With HSE06, we obtain for the (10-11) surface of hexagonal BaFe2H6 (space group No. 191) (12.3 Å thick film) a computed band gap of 0.00 eV.

Calculations on the (11-20) surface of trigonal Au5CuSn6 (space group No. 162) (7.4 Å thick film) with r²SCAN yield a computed band gap of 0.00 eV.

With PBEsol+SOC, we obtain for monoclinic Fe3S4 (space group No. 12) a computed band gap of 0.00 eV.

With PBEsol+DMFT, we obtain for the (110) surface of cubic MgTaRu2 (space group No. 225) (4.4 Å thick film) a computed band gap of 0.00 eV.

With WC, we obtain for hexagonal ScAgSn (space group No. 187) a computed band gap of 0.00 eV.

With PBEsol, we obtain for the (11-20) surface of trigonal CsAgTeCl6 (space group No. 149) (10.4 Å thick film) a computed band gap of 1.75 eV.

With PBEsol, we obtain for the (10-10) surface of rhombohedral TiMoC2 (space group No. 166) (5.3 Å thick film) a computed band gap of 0.00 eV.

Calculations on monoclinic Mg2Cd2Zn2Se5S (space group No. 5) with HSE06 yield a computed band gap of 2.43 eV.

With sX-LDA, we obtain for the (11-20) surface of rhombohedral RbAlSbH (space group No. 160) (8.7 Å thick film) a computed band gap of 1.39 eV.

Calculations on the (100) surface of tetragonal Ba2YO3F (space group No. 129) (8.7 Å thick film) with HSE06 yield a computed band gap of 3.74 eV.

With PBEsol, we obtain for orthorhombic Ba2STe (space group No. 59) a computed band gap of 1.42 eV.

Experimentally, bulk InSbSe3 (Pnma) has a band gap of 0.92 eV (optical measurement). Calculations on a sheet of InSbSe3 (space group Cmc21) (1 layer) with rVV10 yield a computed band gap of 0.38 eV.

With HSE06, we obtain for monoclinic In3Ga4P2As5 (space group No. 8) a computed band gap of 1.06 eV.

With HSE06, we obtain for a (100) film of BaNiO2 (about 14 Å thick, with Se for the outermost O) (remark: doubtful) a computed band gap of 0.51 eV.

With HSE06+D3, we obtain for a freestanding sheet of monoclinic ZrSnSe4 (space group No. 11) (1-layer slab) a computed band gap of 1.39 eV.

Calculations on the (010) surface of Cd3Hg2S2Te3 (space group Cm) (8.8 Å film) with HSE06 yield a computed band gap of 1.94 eV.

Calculations on CaGeO3 perovskite (space group No. 62) with HSE06 yield a computed band gap of 3.91 eV.

With PBEsol, we obtain for the (100) surface of tetragonal HoRu2Ge2 (space group No. 139) (8.4 Å thick film) a computed band gap of 0.00 eV.

Calculations on a freestanding sheet of trigonal GaSF (space group No. 156) (4L) with HISS yield a computed band gap of 0.00 eV.

Calculations on the (110) surface of CaP3 (space group C2/m) (10.6 Å film) with HSE12s yield a computed band gap of 0.00 eV.

Calculations on Ti2Ta2Ru3Cu (space group R3m) with vdW-DF2 yield a computed band gap of 0.00 eV.

Calculations on a slab model of the (110) surface of TiMnRhGe (roughly 13 angstroms thick) with GAM (remark: doubtful) yield a computed band gap of 0.00 eV.

With WC, we obtain for a (110) film of MgAuIn (about 9 Å thick) a computed band gap of 0.00 eV.

Calculations on the (110) surface of tetragonal HfTi2V2N5 (space group No. 139) (4.2 Å thick film) with PBEsol yield a computed band gap of 0.00 eV.